Compound	Symmetry	System	Method	Remark	Result	measured
Cd2SeS	#115	[100] axis strained uniaxially by +2%	CHGNet 0.3.0+D3(BJ) (machine-learned potential)	-	min. optical phonon freq. at Γ (imag. as negative) 43.67 cm⁻¹	-
GeSiO4	#109	-	r²SCAN	-	computed direct gap E_g,dir 3.774 eV	-
Ge5C3	#25	-	LDA	-	density of electronic states g(E) within roughly 0.2 eV on either side of the Fermi level 0.076 states/eV per atom	-
wurtzite CdS	P63mc	-	PBE	-	volume per atom 26.2 A^3/atom	volume = 25.12 Å³/atom (diffraction)
MgCdZnO3	#156	(11-20) plane strained biaxially by +2%, remaining dimensions unchanged	GW (G0W0@PBE)	-	computed direct gap E_g,dir 2.052 eV	-
SnGe3	#156	-	revPBE+D3(BJ)	-	volume per atom 26.0 A^3/atom	-
cubic TiO2	#225	-	PBEsol	-	total energy with respect to the rutile-type structure 213.6 meV per atom	-
FePtPdNi	Pmmm	+1% biaxial strain in the (001) plane	PBE	-	distance from Pd to its farthest first-shell neighbor 2.725 Å; strain perpendicular to the (001) plane -1.125 %	-
CdSe	#152	-	PBEsol	-	density ρ 6.495 g/cm³; a-axis length 4.166 Å	CdSe (P63mc): density = 5.66 g/cm³
PbSb2O6-type CaSb2O6	-	-	GW (G0W0@PBE)	-	computed band-gap energy 4.89 eV	band gap = 3.6 eV (layered structure)
Ta3TiSi8	#21	[010] axis strained uniaxially by -2.4%	WC	-	density of electronic states g(E) within roughly 0.4 eV on either side of the Fermi level 0.306 states/eV per atom; strain energy 8.469 meV per atom; uniaxial stress (+ tensile, − compressive) -8.373 GPa	-
KCo2In9	#191	at a pressure of 1 GPa	PBE	-	volume strain ε_V -1.962 %	-
WO3	#63	[001] axis strained uniaxially by +1.2%	r²SCAN	-	CBM effective mass 0.36 m0	unstrained WO3 (P21/c): electron mass = 0.9 m_e (298 K, approximate value)
VSeTe	#187	at the lattice parameters of MoSeTe	PBE+D3(BJ)	-	⟨d_NN⟩ 2.590 Å; average distance from the V site to its 6 nearest neighbors 2.590 Å	-
Ag2Ca2SbAs	Pmm2	-	revTPSS	-	density of electronic states g(E) within roughly 0.2 eV on either side of the Fermi level 0.326 states/eV per atom	-
GeSiCSn	#25	-	LAK	doubtful: it includes the strain energy of another functional's geometry	heat of formation 0.55 eV/atom	-
MgSnAs2	#160	[0001] axis strained uniaxially by +1.5%	PBE	-	strain energy 1.227 meV per atom; uniaxial stress (+ tensile, − compressive) 0.918 GPa	-
Pb2BiNbO6	Pmm2	-	MS2	doubtful	direction-averaged hole mass m_h (harmonic mean) 1.538 m0	-
IrPtGe2	#31	at a pressure of 6 GPa	PET-OMat-S (machine-learned potential)	-	volume per atom 15.8 A^3/atom	-
W2Mo2S7Se	#6	-2.4% (001) biaxial strain	HSE06@PBE	-	computed direct gap E_g,dir 1.766 eV	-
4H-Ge	P63/mmc	+2.25% biaxial strain in the (0001) plane	GFN1-xTB (tight binding)	-	strain energy 10.08 meV per atom; average of the two in-plane principal stresses (tension taken as positive) 2.751 GPa	-
SrSnO3	#127	-	r²SCAN	doubtful: it includes the strain energy of another functional's geometry	total energy with respect to the Pm-3m structure -20.54 meV per atom	-
LiIn2	#164	-	PBEsol	-	average Fermi velocity 9.664 10⁵ m/s	-
GaAlN2	P3m1	+1% uniaxial strain along [0001]	MS2	-	CBM effective mass 0.22 m0	-
InAlSeTe2	R3m	-	rVV10	-	computed band-gap energy 0.00 eV	-
SiC3O8	#156	-	HSE06@PBE	-	computed direct gap E_g,dir 4.197 eV	-
SnP	#194	wurtzite starting geometry	LDA	-	average Fermi velocity 6.547 10⁵ m/s	-
TiIrBr6	#5	-	PBE+D3(BJ)	-	largest on-site spin moment 0.742 μB	-
ScBiAl2O6	R3	-	LDA	-	direction-averaged hole mass m_h (harmonic mean) 1.641 m0	-
Cu3Au-type ScIr3	-	-	PBE	-	volume per atom 15.3 A^3/atom	-
SnGeSTe	R3m	-2.4% biaxial strain in the (0001) plane	PBEsol	-	computed band-gap energy 0.00 eV	-
AuAg2CuIn	R3m	at 2 GPa	r²SCAN	-	volume strain ε_V -1.886 %	-